1. indium gallium phosphide InGa5P6 (No. 8), -1.5% (001) biaxial strain: PBE0@PBE theoretical band gap Eg 2.68 eV
2. gallium aluminum oxide GaAlO3 (No. 167): HSE06@PBE theoretical band gap Eg 4.80 eV [expt.: GaAlO3 (alloy, R-3c): band gap = 6.45 eV (film, XPS energy-loss onset)]
3. tantalum tin sulfide TaSnS4 (No. 187): optB88-vdW theoretical band gap Eg 0.00 eV
4. ordered Al0.25Ga0.75Sb (No. 215), -2.4% strain applied along the [111] axis: PBEsol (remark: doubtful: the gap is so narrow that the bands may be crossed or inverted) theoretical band gap Eg 0.05 eV
5. cubic BaNbO3: vdW-DF-cx theoretical band gap Eg 0.00 eV
6. magnesium zinc oxide Mg2ZnO3 (No. 164), -1.2% (0001) biaxial strain: PBE theoretical band gap Eg 3.49 eV
7. Cd3In2SiO8 (No. 8): HSE06@PBE theoretical band gap Eg 1.56 eV
8. trirutile-type magnesium ditantalate: HSE06@PBE theoretical band gap Eg 4.71 eV [expt.: band gap = 4.28 eV (absorption edge in optical transmission)]
9. potassium zinc lanthanum hydride KZnLaH6 (No. 156): GW (G₀W₀@PBE) theoretical band gap Eg 3.17 eV
10. LiI (Fm-3m): PBE0 theoretical band gap Eg 6.02 eV [expt.: optical gap = 5.94 eV (lowest exciton peak)]
11. InAlN2 (P3m1), at 20 GPa: GW (G₀W₀@PBE) theoretical band gap Eg 2.31 eV [expt.: Al0.5In0.5N (alloy, wurtzite, P63mc): optical gap = 2.56 eV (film, sputtered on sapphire, degenerate n-type 10^20-10^21 cm-3, Burstein-Moss shifted)]
12. CsCl (caesium chloride) (No. 221), lattice fixed to that of CsBr: GW (G₀W₀@PBE) theoretical band gap Eg 7.19 eV [expt.: unstrained CsCl (Pm-3m): band gap = 8.2 eV]
13. lithium zinc titanium hydride Li2ZnTiH8 (No. 2), +3% strain applied along the [001] axis: PBE0 theoretical band gap Eg 3.11 eV
14. Zn2As2O7 (zinc pyroarsenate) (No. 12), [010] axis strained by +2%, remaining dimensions unchanged: r²SCAN theoretical band gap Eg 2.64 eV
15. In2AlN2Sb (No. 119): PBE theoretical band gap Eg 0.00 eV
16. ScPb2PSe6 (Fm-3m), on the lattice of ScPb2PS6: PBE theoretical band gap Eg 0.00 eV
17. ordered Ga0.75Al0.25As (No. 156): PBEsol theoretical band gap Eg 0.59 eV [expt.: Ga0.75Al0.25As (alloy, F-43m): band gap = 1.81 eV (film, 300 K, direct, reflectivity)]
18. Al5GaN6 (P4/mmm): HSE06@PBE theoretical band gap Eg 4.06 eV
19. Cu2GaAlO4 (P2/m), at 5 GPa: PBE+D3 theoretical band gap Eg 1.30 eV [expt.: CuAl0.5Ga0.5O2 (alloy, R-3m) at ambient pressure: band gap = 2.84 eV (optical absorption)]
20. AlAsO4 (aluminum orthoarsenate) (No. 82), +1.6% (001) biaxial strain: PBE theoretical band gap Eg 4.47 eV
21. ScInN2 (P4/mmm): HSE06 theoretical band gap Eg 1.67 eV
22. Al3PAsSb (No. 156), -1% strain applied along the [11-20] axis: PBE0 theoretical band gap Eg 1.76 eV
23. lanthanum lutetium aluminum oxide LaLuAl2O6 (No. 121): PBEsol0 theoretical band gap Eg 6.03 eV
24. SbFeCTe (Pmn21): PBE theoretical band gap Eg 0.00 eV
25. YScB2N4 (No. 123): r²SCAN theoretical band gap Eg 0.00 eV
26. MoWO5 (I4mm), at 9 GPa: HSE06 theoretical band gap Eg 0.00 eV
27. CsRbGe2Br6 (No. 123), lattice fixed to that of CsRbSn2Br6: HSE06 theoretical band gap Eg 1.64 eV
28. CdZnS2 (P63mc), +2% biaxial strain in the (10-10) plane: PBE0@PBE theoretical band gap Eg 2.97 eV
29. Ta2O5 (ditantalum pentoxide) (No. 65), -1.5% strain applied along the [100] axis: HSE06@PBE theoretical band gap Eg 4.01 eV [expt.: unstrained Ta2O5 (phase not stated): band gap = 4.0 eV]
30. Cr2O2Se (No. 109), under an applied pressure of 4.5 GPa: PBEsol theoretical band gap Eg 0.00 eV
31. RbLuAsI (No. 160): PBE+D3(BJ) theoretical band gap Eg 2.04 eV
32. yttrium gallium carbide Y3GaC (No. 221), lattice fixed to that of Y3PbC: revPBE theoretical band gap Eg 0.00 eV